Computed values

Within HSE06, Na2ZnSiS4 (I-4, tetragonal) (at 2 GPa) is found to have a volume of 21 Å³/atom.
Within r2SCAN, IrAuS4 (P2/m, monoclinic) (+2.25% biaxial strain in the (001) plane) is found to have a volume of 20 Å³/atom.
Within rev-vdW-DF2, B2 RhGa (Pm-3m) is found to have a volume of 14 Å³/atom. Experimentally, RhGa (Pm-3m) has a volume of 13.55 Å³/atom (diffraction).
ordered Ti0.5Hf0.5N (R-3m, rhombohedral) (at 8 GPa) was studied in PET-MAD-S 1.6 (machine-learned potential), where its volume equals 10 Å³/atom.
Within PBEsol, Y2BiS2 (I4/mmm, tetragonal) is found to have a volume of 27 Å³/atom.
Within PBEsol, La3Y3Pd8 (R3) is found to have a volume of 21 Å³/atom.
Ga4B3N6P (R3m, rhombohedral) was studied in r2SCAN, where its volume equals 10 Å³/atom.
Within PBEsol, Nb5Ta4Co (P4/mmm, tetragonal) is found to have a volume of 17 Å³/atom.
Within r2SCAN, ordered CrSb0.25P1.75 (P1, triclinic) (at 10 GPa) is found to have a volume of 13 Å³/atom.
PbSnS2 (Amm2, orthorhombic) (+2% biaxial strain in the (001) plane) was studied in r2SCAN+rVV10, where its volume equals 26 Å³/atom.
ullmannite-type IrBiSe (-1.6% uniaxial strain along [111]) was studied in HSE06, where its volume equals 21 Å³/atom.
In2Sn (Fm-3m, cubic) was studied in PET-OMat-S (machine-learned potential), where its volume equals 32 Å³/atom.
Fe2Se3O12 (P21/c, monoclinic) was studied in CHGNet 0.3.0 (machine-learned potential) (remark: not the ground state), where its volume equals 14 Å³/atom.
Within PBEsol, Ba4TiRu3O12 (R-3m, rhombohedral) (remark: doubtful) is found to have a volume of 13 Å³/atom.
ZrSnS2Te2 (P-3m1, trigonal) was studied in BEEF-vdW, where its volume equals 30 Å³/atom.
Within r2SCAN, MgCoNi3O8 (R-3m, rhombohedral) (+3% biaxial strain in the (11-20) plane) is found to have a volume of 10 Å³/atom.
NaBaPbNbO6 (F-43m, cubic) was studied in r2SCAN, where its volume equals 14 Å³/atom.
Within HSE06, Ta4Ru2NiAl9 (P4mm, tetragonal) (-1.5% biaxial strain in the (001) plane) is found to have a volume of 15 Å³/atom.
Within BEEF-vdW, BaLaTi2N5 (P4/mmm, tetragonal) (+1.5% uniaxial strain along [001]) is found to have a volume of 15 Å³/atom.
Within PET-OMAD-S (machine-learned potential), ordered Ga0.625Al0.375As (Amm2, orthorhombic) is found to have a volume of 23 Å³/atom.
Within rVV10, C20H12I2N4O4 (Cc, monoclinic) is found to have a volume of 12 Å³/atom.
NbV2Sb (Cmcm, orthorhombic) was studied in PET-MAD-S 1.6 (machine-learned potential), where its volume equals 17 Å³/atom.
MnO (R-3m, rhombohedral) was studied in rigid-ion Morse (force field) (remark: doubtful), where its volume equals 11 Å³/atom. When MnO (Fm-3m) is measured, the volume is 10.97 Å³/atom (diffraction).
Ti6CrCo5 (Cmmm) was studied in MACE-MPA-0 (machine-learned potential), where its volume equals 13 Å³/atom.
Within HSE06, CaSc2SiO6 (Cc) is found to have a volume of 13 Å³/atom.
Within optB88-vdW, Rb2ZnPo2 (Ibam, orthorhombic) is found to have a volume of 41 Å³/atom.
Within PET-OMat-S (machine-learned potential), HfZrSbAs (P-3m1, trigonal) is found to have a volume of 22 Å³/atom.
Within PET-OMAD-S (machine-learned potential), PbSi6CGe6 (Cm, monoclinic) is found to have a volume of 20 Å³/atom.
ordered PbSe0.6Te0.4 (C2/m, monoclinic) (at 1.5 GPa) was studied in PBEsol, where its volume equals 29 Å³/atom.
Within optPBE-vdW, YbLa2O4I (P4/mmm) is found to have a volume of 20 Å³/atom.
Within PET-MAD-S 1.6 (machine-learned potential), Cs2PdF3Cl (Amm2, orthorhombic) is found to have a volume of 26 Å³/atom.
Within r2SCAN+rVV10, CO2 (Pbcn, orthorhombic) (at 1.5 GPa) is found to have a volume of 12 Å³/atom. Experimentally, CO2 (Pa-3) at ambient pressure has a volume of 14.82 Å³/atom (150 K, diffraction).